Simulation summary

CN4Zr5 in #187; r²SCAN; calculated density: 6.920 g/cm³; average nearest-neighbor distance: 2.316 angstrom; cell parameter a: 3.161 angstrom; c-axis length: 14.54 angstrom; average Zr-site bond length (6 nearest neighbors): 2.333 angstrom
CdHg3S4 in P-43m; r²SCAN; calculated density: 6.730 g/cm³; average nearest-neighbor distance: 2.557 angstrom; cell parameter a: 5.924 angstrom; average distance d_avg from Cd to the 4 nearest atoms: 2.549 angstrom; average distance d_avg from Hg to the 4 nearest atoms: 2.570 angstrom
ordered Ge0.75Si0.25O2 in #148; r²SCAN; calculated density: 6.256 g/cm³; average nearest-neighbor distance: 1.842 angstrom; cell parameter a: 6.501 angstrom; c-axis length: 8.137 angstrom; average Ge-site bond length (6 nearest neighbors): 1.919 angstrom
MgCdAg2 in Fm-3m; r²SCAN; calculated density: 7.987 g/cm³; average nearest-neighbor distance: 2.876 angstrom; cell parameter a: 6.643 angstrom; average Cd-site bond length (8 nearest neighbors): 2.876 angstrom; vs experiment: a = 6.639 Å (diffraction)
magnesium strontium antimonide MgSr2Sb2 in #164; PBEsol; calculated density: 4.388 g/cm³; average nearest-neighbor distance: 3.196 angstrom; cell parameter a: 5.347 angstrom; c-axis length: 6.772 angstrom; average Mg-site bond length (12 nearest neighbors): 3.526 angstrom
KRuO3 in P21/m; r²SCAN; calculated density: 4.398 g/cm³; average nearest-neighbor distance: 2.025 angstrom; cell parameter a: 6.668 angstrom; b-axis lattice constant: 3.058 angstrom; c-axis length: 7.225 angstrom; β angle of the conventional unit cell: 105.3 degrees
gallium antimonide GaSb in #136; r²SCAN; calculated density: 5.212 g/cm³; average nearest-neighbor distance: 2.643 angstrom; cell parameter a: 7.496 angstrom; c-axis length: 4.343 angstrom; shortest interatomic distance involving Ga: 2.643 angstrom; vs experiment: GaSb (F-43m): density = 5.619 g/cm³ (single crystal, 293 K)
BeO in F-43m, +3% biaxial strain in the (001) plane; r²SCAN; calculated density: 2.930 g/cm³; average nearest-neighbor distance: 1.665 angstrom; shortest Be nearest-neighbour distance: 1.665 angstrom; longest Be–neighbour distance in the first coordination sphere: 1.665 angstrom; perpendicular strain ε⊥ along the (001) normal: -2.703 %; vs experiment: unstrained BeO (P63mc): density = 3.03 g/cm³ (293 K)